First-principles data

Formula & Space group & Case & observed & Method & Remark & Result \\
\hline
RbK2LaCl6 & R3, #146 & [0001] axis strained uniaxially by +1.5% & - & PBEsol & - & volume 35 Å³ per atom \\
Ca3AlO4F & I4/mcm & - & - & PBEsol & - & formation energy -3.2 eV per atom \\
ordered MoS$_{0.5}$SeTe$_{0.5}$ & P3m1 & on the lattice of Hf2SSe2Te & - & HSE06 & - & density of states within about 0.2 eV of the Fermi level 0.527 states/eV per atom; spin polarisation near the Fermi level 95.26 %; largest spin moment on one atom 2.097 μB \\
Li$_{3}$TaSe$_{4}$ & P$\bar{4}$3m & - & - & M11-L & - & computed band gap 3.0 eV \\
ZrAuCu4 & F-43m & -1.6% biaxial strain in the (111) plane & - & EAM (force field) & - & energy relative to the unstrained cell 5.437 meV/atom; mean in-plane stress, positive in tension -4.045 GPa \\
FrNa$_{2}$AsO$_{4}$ & I$\bar{4}$2m & - & - & LDA & without LO-TO splitting & highest zone-center phonon frequency 783 cm⁻¹ \\
ordered Hf$_{0.5}$Zr$_{2.5}$As$_{4}$ & I$\bar{4}$ & - & - & r2SCAN & - & computed band gap 0.0 eV \\
BaSr2Pb3S6 & C2/m & - & - & MS0 & doubtful: it includes the strain energy of another functional's geometry & formation energy -1.4 eV per atom \\
GaAl$_{2}$BN$_{4}$ & I$\bar{4}$2m & - & - & vdW-DF2 & without LO-TO splitting & highest zone-center phonon frequency 756 cm⁻¹ \\
aluminum chloride (AlCl3) & R-3c, no. 167 & - & AlCl3 (C2/m): formation enthalpy = -704.3 kJ/mol (298.15 K, evaluated thermochemical table) & AM05 & doubtful: it includes the strain energy of another functional's geometry & formation energy -1.3 eV per atom \\
LaAgAs & P-6m2 & - & - & SevenNet-0 (machine-learned potential) & - & volume 24 Å³ per atom \\
GaTe & R$\bar{3}$m & -0.75% uniaxial strain along [11-20] & unstrained GaTe (C2/m): volume = 29.94 Å³/atom (diffraction) & rVV10 & - & volume 32 Å³ per atom \\